DFT results

PBEsol+SOC run on Ge2Si [No. 119] finished: calculated electronic band gap = 0.3 eV
rSCAN run on FeSi (iron monosilicide) [No. 166] finished: calculated electronic band gap = 0.0 eV [observed: FeSi (cubic): band gap = 0.06 eV (approximate, at or below 100 K; gap disappears on warming)]
r²SCAN run on Ga3AlP2Sb2 [Amm2], on the lattice of Ga3AlP2As2 finished: calculated electronic band gap = 0.7 eV
HISS+SOC run on InSb (indium monoantimonide), +3.6% strain applied along the [110] axis finished: calculated electronic band gap = 0.3 eV [observed: unstrained InSb (ZnS type, F-43m): band gap = 0.17 eV (298 K)]
HSE12 run on MgHg2ZnTe4 [No. 25] finished: calculated electronic band gap = 1.4 eV
r²SCAN+D4 run on Zn4SSe2Te [No. 115] finished: calculated electronic band gap = 1.7 eV
PBEsol+DMFT run on 2H-VSe2 [P63/mmc] finished: calculated electronic band gap = 0.0 eV
r²SCAN run on Ge2N2O [No. 36], +1.6% equibiaxial strain in (001), other strain components zero finished: calculated electronic band gap = 3.2 eV
SCAN run on Hf3TiRh2 [P4mm], -2.25% biaxial strain in the (001) plane finished: calculated electronic band gap = 0.0 eV
evGW0@PBEsol run on Ge3Se4O2 [No. 1] finished: calculated electronic band gap = 2.5 eV
r²SCAN+SOC run on W3P [Pm-3n] finished: calculated electronic band gap = 0.0 eV [observed: W3P (I-4): band gap = 0 eV (a metal, no gap)]
HSE06@PBE run on PbSb2O6-type calcium metaantimonate [No. 162] finished: calculated electronic band gap = 4.6 eV [observed: band gap = 3.6 eV (layered structure)]
HSE06 run on Zr6InZn [No. 200] finished: calculated electronic band gap = 0.0 eV
r²SCAN+SOC run on Ca2RhCuGa [Imm2], at 1 GPa finished: calculated electronic band gap = 0.0 eV
optB88-vdW run on TiNbCAs [No. 187] finished: calculated electronic band gap = 0.0 eV
LDA run on K2TlInBr4 [No. 10] finished: calculated electronic band gap = 2.6 eV
HSE06+D3(BJ) run on HfTiSnPtSe8 [No. 10] finished: calculated electronic band gap = 0.0 eV
HSE06 run on GaBP2 [P-4m2] finished: calculated electronic band gap = 1.2 eV
r²SCAN+rVV10 run on CsRbLi2BrCl3 [No. 8] finished: calculated electronic band gap = 5.1 eV
rVV10 run on Cd3NCl2I [No. 6] finished: calculated electronic band gap = 0.6 eV
r²SCAN run on HfZrC [Pmn21], on the lattice of HfTiC finished: calculated electronic band gap = 0.0 eV
GW (G0W0 from r²SCAN) run on Zn2Cd2Se3Te [No. 6] finished: calculated electronic band gap = 1.3 eV
LDA run on AlBAs2 [No. 115], +1% equibiaxial strain in (001), other strain components zero finished: calculated electronic band gap = 0.7 eV
HISS run on MgIn2Se4 [P-42m] finished: calculated electronic band gap = 2.4 eV
PBEsol run on Cr3Si-type Ti3Pt, under an applied pressure of 4.5 GPa finished: calculated electronic band gap = 0.0 eV [observed: Ti3Pt (Pm-3n) at ambient pressure: band gap = 0 eV (a metal, no gap)]
TPSS run on V2CuCS2 [No. 156] finished: calculated electronic band gap = 0.0 eV
PBE0 run on HfZr2S2Se4 [No. 156], ε_biax = -0.75% in the (0001) plane finished: calculated electronic band gap = 1.5 eV
PBEsol run on Li2BeSiSe4 [No. 82] finished: calculated electronic band gap = 2.5 eV
HSE06 run on Sr2IrH5 [No. 107], +3.6% [001] uniaxial strain, lateral dimensions fixed finished: calculated electronic band gap = 1.3 eV
DD-RSH-CAM run on GaAl5N6 [No. 156], -2% strain applied along the [0001] axis finished: calculated electronic band gap = 5.0 eV
r²SCAN+rVV10 run on GeIBr2 [No. 12], under an applied pressure of 4 GPa finished: calculated electronic band gap = 2.1 eV
DD-RSH-CAM run on BeZn3S4 [P-4m2] finished: calculated electronic band gap = 4.5 eV